First-principles data

[optB86b-vdW] columbite-type SnO2: mean atomic volume = 12.1 Å³ per atom; vs expt.: SnO2 (P42/mnm): volume 11.92 Å³/atom (diffraction)
[PET-OMat-S (machine-learned potential)] GeSi2O6 in C2, biaxial ε∥ = +1%, (001) plane: mean atomic volume = 13.9 Å³ per atom
[PBE] WAl4 in I4/m: mean atomic volume = 15.5 Å³ per atom
[r2SCAN] CdZn3Se2Te2 in Pm, biaxial ε∥ = -2.4%, (001) plane: mean atomic volume = 26.2 Å³ per atom
[PBE] body-centered cubic Si in Im-3m: mean atomic volume = 14.6 Å³ per atom; vs expt.: Si (Fd-3m): volume 20.02 Å³/atom (diffraction)
[MACE-MPA-0 (machine-learned potential)] TlSbO3 in R-3: mean atomic volume = 20.1 Å³ per atom; vs expt.: TlSbO3 (P6322): volume 17.40 Å³/atom (diffraction)
[PBEsol] tetrataenite (NiFe), biaxial ε∥ = +2.4%, (001) plane: mean atomic volume = 11.1 Å³ per atom; vs expt.: unstrained NiFe (P4/mmm): volume 11.49 Å³/atom (diffraction)
[PBE] TaNbC2 in R-3m: mean atomic volume = 11.2 Å³ per atom
[PBEsol] LuYAl2O6 in P4/mmm, under 16 GPa pressure: mean atomic volume = 9.2 Å³ per atom
[GFN1-xTB (tight binding)] In2Al5P7 in I-4m2: mean atomic volume = 22.8 Å³ per atom
[r2SCAN] L12 AuCu3 in Pm-3m, +3% [001] uniaxial strain: mean atomic volume = 13.1 Å³ per atom; vs expt.: unstrained AuCu3 (Pm-3m): volume 13.08 Å³/atom (diffraction)
[r2SCAN] AlAs, biaxial ε∥ = +2.25%, (001) plane: mean atomic volume = 23.5 Å³ per atom; vs expt.: unstrained AlAs (F-43m): volume 22.67 Å³/atom (diffraction)